Formula  Space group  Case  measured  Functional  Remark  V/N [Å³/atom]
Ir4Co5Ni  P4/mmm  -  -  DFT (PBEsol)  -  12
MoWS6  P4mm  -  -  DFT (r2SCAN)  -  30
Co2Cu3Al3  Pmmm  -  -  PET-OMat-S (machine-learned potential)  -  12
C4H10Se  P1  +1.5% biaxial strain in the (010) plane  -  rVV10  -  9
LaYSn2Sb2O12  P31m  -  -  DFT (r2SCAN)  -  14
Sc6NiPt3Cu6  P-6  external pressure of 3 GPa  -  PET-OMAD-S (machine-learned potential)  -  16
SnGe4S3Te2  R3m  biaxially strained by +1.6% in the (0001) plane  -  PET-OMAD-S (machine-learned potential)  -  23
La2ZrO2  I4/mmm  -  -  hybrid DFT (HSE06)  -  26
wolframite-type scandium orthotantalate  -  uniaxial strain ε = -1.2% along [010]  -  DFT (r2SCAN)  -  12
PdAuAl2  P-3m1  -  -  DFT (r2SCAN)  -  17
Ni9GeSb2  P4/mmm  -  -  DFT (r2SCAN)  -  12
Ga4AlP2As3  Imm2  -  -  DFT (r2SCAN)  -  22
Cr6Al2GaB6  C2/m  biaxially strained by +3% in the (100) plane  -  DFT (r2SCAN)  -  10
Mn2Mo2Cr3Ru  Pmmm  external pressure of 3 GPa  -  MACE-MPA-0 (machine-learned potential)  -  13
YFeZn5  P4/mmm  -  -  MACE-MPA-0 (machine-learned potential)  not the ground state  18
rhombohedral diarsenic tritelluride  -  biaxially strained by +0.75% in the (0001) plane  unstrained As2Te3 (C2/m): volume = 28.35 Å³/atom (300 K, diffraction)  r2SCAN+D4  -  28
Ba2InSbP  P21/m  at 0.5 GPa  -  SevenNet-l3i5 (machine-learned potential)  -  36
elemental rhodium (Rh)  R-3m  -  Rh (Fm-3m): volume = 13.75 Å³/atom (diffraction)  PET-OMat-S (machine-learned potential)  -  14
tin(IV) oxide (SnO2)  Ama2  -  SnO2 (P42/mnm): volume = 11.91 Å³/atom (diffraction)  DFT (PBEsol)  -  22
ZrTiSn2Se2  P4mm  external pressure of 3 GPa  -  DFT (PBEsol)  -  20
Sr2BiSbO6  R-3  -  -  MACE-MPA-0 (machine-learned potential)  -  15
Pt4AuCu5  P4/mmm  -  -  DFT (PBEsol)  -  13
CuGaTi2Se6  R3  -  -  MACE-MPA-0 (machine-learned potential)  -  21
Pb4SnSe5  R-3m  at 4.5 GPa  -  DFT (PBEsol)  -  26